Crystal & Symmetry & System & measured & Functional & Remark & Computed smallest direct gap [eV] \\
\hline
InAlO3 & R3m & -0.75% biaxial strain in the (10-10) plane & - & HSE06@PBE & - & 3.920 \\
GeSe₂Sn & Cm, no. 8 & - & - & GW (G0W0 from PBE) & doubtful: the gap is so narrow that the bands may be crossed or inverted & 0.045 \\
Pb3ZrTi2O9 & P4mm & - & - & DFT-r2SCAN & - & 3.217 \\
Al₂BaO₆Ti & R32, no. 155 & - & - & DFT-r2SCAN & - & 1.898 \\
PbCl2-type Cl₂Sn & - & (100) in-plane biaxial strain of +3% & unstrained Cl2Sn (Pnma): band gap 3.9 eV (300 K, diffuse reflectance) & rev-vdW-DF2 & - & 3.277 \\
SSeSn & P2/m, no. 10 & +3% uniaxial deformation along [001] & - & B3PW91 & - & 1.908 \\
MgSnBr6 & - & sheet & - & DFT-HSE06 & - & 3.159 \\
B₂NP & R3m, no. 160 & (0001) in-plane biaxial strain of -1% & - & B3LYP & - & 2.985 \\
bismoclite (BiClO) & - & +2% uniaxial deformation along [001] & unstrained BiClO (P4/nmm): smallest direct gap 3.5 eV (298 K, optical absorption) & PBE+D3(BJ) & - & 3.063 \\
Pb2ZrSnO6 & Fm-3m & at 2.5 GPa & - & HSE06@PBE & - & 3.675 \\
Ge6SiO8 & P63mc & - & - & r2SCAN0 & - & 4.743 \\
In₂SSe₂ & P3̄m1, no. 164 & (0001) in-plane biaxial strain of +1% & - & r2SCAN+D3(BJ) & - & 1.029 \\
GeMgN₂ & P3m1, no. 156 & -1.6% uniaxial deformation along [0001] & GeMgN2 (Pna21): band gap 4.28 eV (film, optical transmittance) & DFT-HSE06 & - & 1.207 \\
high quartz (O₂Si) & - & (101̄0) in-plane biaxial strain of +2%, no out-of-plane cell relaxation & unstrained O2Si (P42/mnm): optical gap 8.75 eV (single crystal, 290 K, optical absorption threshold) & DFT-r2SCAN & - & 6.279 \\
rock-salt ClK & Fm3̄m, no. 225 & - & band gap 8.7 eV & HSE06@PBE & - & 6.545 \\
YNbO4 & I-4m2 & +2% uniaxial strain along [110] & unstrained YNbO4 (C2/c): band gap 4.1 eV (powder, absorption edge and luminescence excitation) & DFT-PBE & - & 2.320 \\